La2RhAs2 [P63/mmc, No. 194] | r2SCAN | shear modulus G: 30 GPa | Young's modulus (Y): 81 GPa
RuVSe [F-43m] | PBE | atomic volume: 16.7 A^3/atom
CdInAlTe4 [I-4, No. 82] | HSE06 | calculated direct gap Eg^dir: 2.15 eV
VCrH2 [C2/m] | r2SCAN | magnetic moment per atom: 0.00 μ_B/atom
Heusler Co2MnGa [Fm-3m] | PBE | maximum on-site magnetic moment: 2.66 μ_B | magnetization: 1.03 T | abs(P(EF)): 70 % | E(lowest non-FM order) − E(FM): 77 meV per magnetic atom; vs experiment: ordered moment 3 μB (L21, for Mn), saturation moment per atom 1.012 μB (L21 full Heusler (Cu2MnAl type), magnetometry)
NaGdTiGeO6 [Pc] | r2SCANh | maximum on-site magnetic moment: 6.89 μ_B | magnetization: 0.77 T | E(lowest non-FM order) − E(FM): 0.0 meV per magnetic atom
Na2GeN2 [C2/c, No. 15] | HSE06 | calculated direct gap Eg^dir: 3.00 eV
Sr2MnRuGe2 [P4/nmm, No. 129] | r2SCAN | atomic volume: 23.6 A^3/atom
SrSnSiO5 [C2/c, No. 15] | PBEsol, Reuss's bound at 300 K | BR (300 K, PBEsol): 112 GPa
KCo2F7 [P21/c, No. 14] | r2SCAN | formation energy from the elements: -2.35 eV atom⁻¹
BaNi2(AsO4)2 [R-3, No. 148] | r2SCAN | ρ: 5.28 g/cm^3 | cohesion energy: 4.81 eV atom⁻¹
RbNaCdTe2 [P3m1, No. 156] | HSEsol | magnetic moment per atom: 0.00 μ_B/atom
LiFeZnP2 [P-4m2, No. 115] | r2SCAN | maximum on-site magnetic moment: 3.18 μ_B | magnetization: 0.00 T | E(lowest non-FM order) − E(FM): -454.8 meV per magnetic atom
Be5(BF4)2F8 [P-4, No. 81] | G0W0 with the Bethe-Salpeter equation (from r2SCAN) | calculated optical band gap (G0W0-BSE): 11.54 eV | lowest direct exciton energy (G0W0+BSE): 11.55 eV | calculated excitonic binding energy entering the optical bandgap: 2.73 eV
Tl3AsO4 [P63, No. 173] | r2SCAN | Tl s-orbital contribution to the top of the valence band: 40 %
NaY(CO3)2 [P-42m, No. 111] | r2SCAN | atomic volume: 16.3 A^3/atom